Simulation summary

Compound & Space group & System & Functional & Cell volume per atom [Å³ per atom] & experimental value \\
\hline
GeSiAs$_{2}$O & Cc & - & PET-MAD-S 1.6 (machine-learned potential) & 21 & - \\
24R-SiC & R3m & - & r²SCAN & 10 & volume = 10.37 Å³/atom (24-layer polytype, diffraction) \\
La$_{2}$NP & R-3m & - & r²SCAN & 23 & - \\
RbLaZr$_{2}$S$_{6}$ & P4/mmm & - & SevenNet-l3i5 (machine-learned potential) & 25 & - \\
GeZn$_{3}$O$_{4}$ & P4/mmm & - & r²SCAN & 11 & - \\
Cd6SeTe5 & Cm & - & PBEsol & 33 & - \\
VCo2Al & Fm-3m & - & PBEsol & 11 & - \\
K$_{2}$PbIF$_{6}$ & Fm-3m & - & PET-MAD-S 1.6 (machine-learned potential) & 24 & - \\
β′-AgZn & - & - & r²SCAN & 16 & volume = 15.72 Å³/atom (diffraction) \\
SnSi$_{4}$CGe$_{4}$ & Cm & - & r²SCAN & 20 & - \\
ordered K$_{0.5}$Li$_{0.5}$Te & P6$_{3}$/mmc & - & PBE & 36 & - \\
wurtzite GaP & P6$_{3}$mc & +1% uniaxial strain parallel to [11-20] & MS2 & 21 & unstrained GaP (F-43m): volume = 20.24 Å³/atom (diffraction) \\
ScInGa$_{2}$O$_{6}$ & R3 & biaxially strained by -0.75% in the (0001) plane & r²SCAN & 11 & - \\
ScGa5N6 & Cm & - & MACE-MPA-0 (machine-learned potential) & 12 & - \\
Ba$_{2}$SrTi$_{3}$O$_{9}$ & Cmmm & biaxially strained by +3% in the (001) plane & SevenNet-l3i5 (machine-learned potential) & 13 & - \\
AuAg2In & Fm-3m & at 6 GPa & MACE-MPA-0 (machine-learned potential) & 18 & - \\